First-principles data

crystal	space group	system	functional	remark	top optical phonon [cm⁻¹]	experiment
Zr3Pt2	P-3m1	-	PBEsol	without LO-TO splitting	176	-
SrAgIn2	R3m	-	PET-OMAD-S (machine-learned potential)	without LO-TO splitting	158	-
MnNiAl	P4/nmm	-	r2SCAN	without LO-TO splitting	361	-
A15 V3Ir	Pm-3n	+2.4% biaxial strain in the (111) plane	PBEsol	without LO-TO splitting	318	-
Sr4P2ClBr	P2/m	-	r²SCAN+D3(BJ)-ATM	without LO-TO splitting	274	-
B6P2AsSb3	P3m1	-2.4% biaxial strain in the (10-10) plane	PET-MAD-S 1.6 (machine-learned potential)	without LO-TO splitting	815	-
BaMnWO6	P312	-	r2SCAN	without LO-TO splitting	801	-
NaCdP	P63/mmc	-	vdW-DF	without LO-TO splitting	261	-
ordered Si1.5Ge0.5C3	Cm	+1.5% biaxial strain in the (100) plane, other dimensions held	r2SCAN	without LO-TO splitting	945	-
Mg2LiAlSe4	Cm	-	r2SCAN	without LO-TO splitting	408	-
HfAl2Mn3	P4/mmm	-	MACE-MPA-0 (machine-learned potential)	without LO-TO splitting	254	-
BaAu2Sn2	I4/mmm	on the lattice of BaAu2Ga2	HSE12s	without LO-TO splitting	177	-
Li2MgGa	Fm-3m	-	HSE12s	without LO-TO splitting	359	-
Ir2Cu5	C2/m	-	r2SCAN	without LO-TO splitting	239	-
BaZnGa	P-6m2	-	vdW-DF3-opt1	without LO-TO splitting	183	-
OsPdAs	F-43m	-	PBEsol+SOC	without LO-TO splitting	243	-
laitakarite (Bi4Se2S)	-	-	HSE06+D3(BJ)	without LO-TO splitting	225	-
LiThNSe	R-3m	+6.75% shear strain between [11-20] and [1-100]	HSE06	without LO-TO splitting	579	-
ordered Zr0.5Ti0.5Zn2	F-43m	-	r2SCAN	without LO-TO splitting	291	-
Au3GaBi2	I4/mmm	-	r2SCAN	without LO-TO splitting	191	-
SOF2	Pca21	-	rVV10	without LO-TO splitting	1206	-
Zr4CO3	P2/m	-	PBEsol	without LO-TO splitting	647	-
monoclinic BaBiO3	C2/m	-	HSE06	without LO-TO splitting	574	highest zone-centre phonon = 565 cm⁻¹ (breathing-distorted perovskite, Raman scattering)
Pd7Cd	Fm-3m	-2.4% uniaxial strain along [110]	GFN1-xTB (tight binding)	without LO-TO splitting	193	-